Simulation summary

BaIrCoB2 (I-4m2) by HSE06 -> volume per atom 16.5 Å³ per atom
BaPdGeSi2 (I4mm) by r2SCAN -> volume per atom 20.6 Å³ per atom
TlHSe (P-1) by HSE06+D3(BJ) -> volume per atom 23.9 Å³ per atom
Al6P5As (C222) by GFN1-xTB (tight binding) -> volume per atom 21.4 Å³ per atom
ZnSnPAs (I2_12_12_1) by r2SCAN -> volume per atom 23.9 Å³ per atom
HfZrS3Te (P3m1), -0.75% biaxial strain in the (0001) plane by optB88-vdW -> volume per atom 24.4 Å³ per atom
BeZnTe2 (Pmc2_1) by PET-MAD-S 1.6 (machine-learned potential) -> volume per atom 25.6 Å³ per atom
Al3BSb4 (Amm2) by MACE-MPA-0+D3(BJ) (machine-learned potential) -> volume per atom 26.2 Å³ per atom
carborundum (Imm2), (010) plane strained biaxially by +1.5% by r2SCAN -> volume per atom 11.2 Å³ per atom; vs lab value: unstrained SiC (R3m): volume = 10.33 Å³/atom (diffraction)
SiSSe (I212121) by r2SCAN -> volume per atom 24.4 Å³ per atom
HfSH2 (R3m) by r²SCAN+SOC -> volume per atom 10.9 Å³ per atom
Ti2Ta2Mn (Fmmm) by HSE06 -> volume per atom 16.0 Å³ per atom
Cs3RbAu2P2 (Pm) by LDA -> volume per atom 30.9 Å³ per atom
TaW4 (R-3m) by MACE-MPA-0 (machine-learned potential) -> volume per atom 16.4 Å³ per atom
Y3InO (Pm-3m) by WC -> volume per atom 21.2 Å³ per atom
α-aluminum orthoarsenate by r²SCAN+D4 -> volume per atom 13.4 Å³ per atom; vs lab value: volume = 13.68 Å³/atom (diffraction)
Cs3WO3F3 (R3) by TM -> volume per atom 21.2 Å³ per atom
VIr (P2_1/m) by SOGGA11 -> volume per atom 14.2 Å³ per atom; vs lab value: VIr (P4/mmm): volume = 13.79 Å³/atom (diffraction)
CaO2 (Immm), -1.5% biaxial strain in the (100) plane by SCAN -> volume per atom 12.4 Å³ per atom
Y3Pd2Al (P4/mmm) by HSE06 -> volume per atom 22.4 Å³ per atom
barium trisulfide (P-42_1m), (001) plane strained biaxially by +1.5% by LDA -> volume per atom 23.4 Å³ per atom; vs lab value: unstrained BaS3 (P21212): volume = 24.16 Å³/atom (diffraction)
B2 NiMn (Pm-3m), [001] axis strained uniaxially by +3% by HSE06 -> volume per atom 13.1 Å³ per atom; vs lab value: unstrained NiMn (Pm-3m): volume = 13.23 Å³/atom (diffraction)
BaIn2 (Imma), (001) plane strained biaxially by +0.75% by PBEsol -> volume per atom 31.4 Å³ per atom
FePt2Ni (P4/mmm) by MACE-MPA-0 (machine-learned potential) -> volume per atom 13.8 Å³ per atom